First-principles data

Within vdW-DF-cx, CsSCN (space group Pnma) is found to have an atomic volume of 25.7 Å^3/atom. In experiments on it, the volume is 26.31 Å³/atom (diffraction).

Within r²SCAN0, C15 ZrZn2 (space group Fd-3m) is found to have a spin moment at the Zr site of 0.73 μB.

rock-salt AgBr was studied in revPBE+D3, where its zone-centre transverse optical phonon frequency equals 93.8 cm⁻¹. As measured, it has a zone-centre TO phonon of 79 cm⁻¹ (NaCl type).

LiGdF4 (space group I41/a) was studied in DFT-PBE, where its formation energy equals -3.71 eV per atom.

α-CuInSe₂ was studied in optB88-vdW, where its longitudinal elastic wave velocity equals 3.86 km s⁻¹, its speed of sound (shear) equals 1.91 km s⁻¹ and its θ_D equals 215 K. In experiments on it, the longitudinal speed of sound is 3.77 km/s (diamond-like, literature experiment), the transverse speed of sound is 1.982 km/s (polycrystal, 295 K, ultrasonic pulse-echo) and the Debye temperature is 222 K.

Within r²SCAN+rVV10, bismuthinite (Bi2S3) (space group Pnma) is found to have a unit-cell edge length a of 11.361 Å, a length of lattice vector b of 3.987 Å and a c of 11.076 Å. When it is measured, a = 11.316, b = 3.971, c = 11.178 Å (diffraction, on the paper's own axes).

rhodochrosite (MnCO3) (space group R-3c) was studied in BEEF-vdW, where its spin moment at the Mn site equals 4.28 μB. Measurements on MnCO3 (R-3c) find an ordered moment of 5 μB (calcite, for Mn).

marcasite-type FeSe2 (space group Pnnm) was studied in BEEF-vdW, where its calculated minimum direct band gap equals 0.84 eV.

Within vdW-DF-cx, CsGdCdSe₃ (space group Cmcm) is found to have an atomic volume of 31.0 Å^3/atom. In experiments on CsGdCdSe3 (Cmcm), the volume is 31.48 Å³/atom (153 K, diffraction).

γ-CsPbI3 (space group Pnma) was studied in r²SCAN-L, where its atomic volume equals 48.5 Å^3/atom. As measured, it has a volume of 44.39 Å³/atom (293 K, diffraction).

Cs2ZnGe3Te8 (space group P212121) was studied in DFT (r2SCAN), where its energy required to separate the solid into free neutral atoms equals 2.83 eV per atom.

alpha-Sr₃(PO₄)₂ (space group R3̄m) (based on the r2SCAN crystal structure) was studied in RPA, where its bulk elastic modulus equals 101 GPa. In experiments on it, the bulk modulus is 89.5 GPa (powder, room-temperature synchrotron XRD in multianvil press to 20 GPa).

Within hybrid DFT (HSE06), PbCl2-type ThS2 (space group Pnma) is found to have a unit-cell edge length a of 7.248 Å, a length of lattice vector b of 4.293 Å and a c of 8.608 Å. In experiments on ThS2 (Pnma), a = 7.267, b = 4.273, c = 8.615 Å (diffraction, on the paper's own axes).

Within B3LYP, gaspéite (NiCO₃) (remark: in its own antiferromagnetic order) is found to have a net magnetization of 0.00 μB/atom.

Within vdW-DF-cx, type-I clathrate Ba₄Au₃Ge₂₀ is found to have a unit-cell edge length a of 10.815 Å. In the lab, Ba4Au3Ge20 (Pm-3n) shows a = 10.799 Å (diffraction).

alpha-CdSO₄ (space group Pmn2₁) was studied in r²SCANh, where its calculated minimum direct band gap equals 5.34 eV.